First-principles data

YAl2N3 (Cmc21), -2% uniaxial strain along [010] / PBEsol / a-axis lattice constant: 10.21 Å / cell parameter along the b axis: 5.632 Å / cell length c: 5.134 Å / ρ: 4.160 g/cc / mean nearest-neighbour distance: 1.942 Å / shortest Y nearest-neighbour distance: 2.245 Å
MnPS3 (C2/m, No. 12), (001) biaxial strain, ε = -0.5% / rev-vdW-DF2 / a-axis lattice constant: 5.963 Å / cell parameter along the b axis: 10.34 Å / cell length c: 6.705 Å / ρ: 3.059 g/cc / mean nearest-neighbour distance: 2.146 Å / shortest S nearest-neighbour distance: 2.042 Å [experimental value: MnPS3 (monoclinic layered, C2/m): a = 6.077, b = 10.55, c = 6.805 Å (powder XRD, on the paper's own axes)]
Ga2CO (R3m, No. 160) / PBE / a-axis lattice constant: 3.328 Å / cell length c: 16.02 Å / ρ: 5.428 g/cc / mean nearest-neighbour distance: 1.986 Å
Na2Mn3TaO8 (P63mc) / PBE+U / a-axis lattice constant: 6.167 Å / cell length c: 10.15 Å
ordered W0.375Mo0.625 (C2, No. 5) / r2SCAN / a-axis lattice constant: 5.472 Å / cell parameter along the b axis: 17.87 Å / cell length c: 2.744 Å / ρ: 13.55 g/cc / mean nearest-neighbour distance: 2.733 Å / conventional unit-cell parameter β: 109.5 degrees
cubic perovskite PbCsF3, at 2 GPa / PBE / a-axis lattice constant: 4.825 Å / ρ: 5.870 g/cc / mean nearest-neighbour distance: 2.612 Å / mean bond length between the F site and its 2 nearest neighbours: 2.413 Å [experimental value: PbCsF3 (Pm-3m) at ambient pressure: a = 4.775 Å (diffraction), density 6 g/cm³]
ordered NiCl1.5Br0.5 (C2/m, No. 12), (001) biaxial strain, ε = +3% / rev-vdW-DF2 / a-axis lattice constant: 12.46 Å / cell parameter along the b axis: 7.204 Å / cell length c: 6.019 Å / ρ: 3.939 g/cc / mean nearest-neighbour distance: 2.437 Å / shortest Ni nearest-neighbour distance: 2.416 Å
InAlP2 (P3m1), P3m1 order with 17% unlike pairs / PBEsol / a-axis lattice constant: 4.009 Å / cell length c: 19.68 Å / ρ: 3.705 g/cc / mean nearest-neighbour distance: 2.427 Å